Calculations on cubic Co3O4 (shear strain of +5.4% between the [001] and [110] directions) with DFT (PBE) yield a nearest-neighbor distance averaged over all atoms of 1.922 Å, a shortest Co–X distance (X in the first shell) of 1.918 Å and a distance from cobalt to the furthest atom in its first coordination sphere of 1.945 Å.

Calculations on TaAg3 (space group Pm-3m) (-1.5% uniaxial strain along [111]) with DFT-LDA yield a theoretical band gap of 0.0 eV.

Calculations on orthorhombic Ag3 Cu3 Sn2 (space group No. 25) (-1% (001) biaxial strain) with MACE-MPA-0 (machine-learned potential) yield an average volume per atom of 17 A^3/atom.

With DFT-LDA, we obtain for orthorhombic Cs2 Mn1 Se2 (space group No. 72) (cell parameters taken from Cs2MnTe2) a maximum atom-resolved spin moment of 4.547 Bohr magnetons.

With GW (G0W0@PBE), we obtain for trigonal Ca1 H2 O2 (space group No. 164) a theoretical minimum direct energy gap of 6.818 eV.

With DFT-LDA, we obtain for ScGe2SbTe5 (space group P3m1) an electron band mass of 0.37 m0.

With r2SCAN meta-GGA, we obtain for orthorhombic ordered ZnS0.5Se0.5 (space group No. 31) a theoretical band gap of 2.2 eV.

With DFT (PBE), we obtain for trigonal Co9 Nb1 Ta2 (space group No. 164) (+1% (10-10) biaxial strain) an average volume per atom of 12 A^3/atom.

Calculations on B1 ZrN with DFT-LDA yield an electronic density of states near the Fermi level (within about 0.2 eV) of 0.319 states/eV per atom and a Fermi-surface average of vF of 10.52 10⁵ m/s.

With DFT (PBEsol), we obtain for orthorhombic Ge2 O6 Sn1 (space group No. 21) an average volume per atom of 18 A^3/atom.

With PET-OMat-S (machine-learned potential), we obtain for orthorhombic Nb1 O4 V1 (space group No. 65) an energy difference ΔE with respect to the P21/c phase of 14.71 meV/atom.

With CHGNet 0.3.0 (machine-learned potential), we obtain for NaCl-type HgS an average volume per atom of 22 A^3/atom. As measured, HgS (F-43m) has a volume of 25.05 Å³/atom (diffraction).

With LAK, we obtain for tetragonal Al1 Co1 Cu1 Ni1 (space group No. 99) (remark: doubtful) a Fermi-surface average of vF of 3.226 10⁵ m/s.

Calculations on tetragonal Al4 Cu1 Ni1 W2 (space group No. 123) (+1.6% (001) biaxial strain) with DFT (PBEsol) yield an average volume per atom of 14 A^3/atom.

Calculations on rhombohedral Ga2 N5 Sc2 Y1 (space group No. 160) (cell parameters taken from YSc2In2N5) with RPBE yield an electron band mass of 0.50 m0.

Calculations on hcp Sc (space group No. 194) with vdW-DF2 yield an average volume per atom of 25 A^3/atom. When it is measured, the volume is 25.00 Å³/atom (diffraction).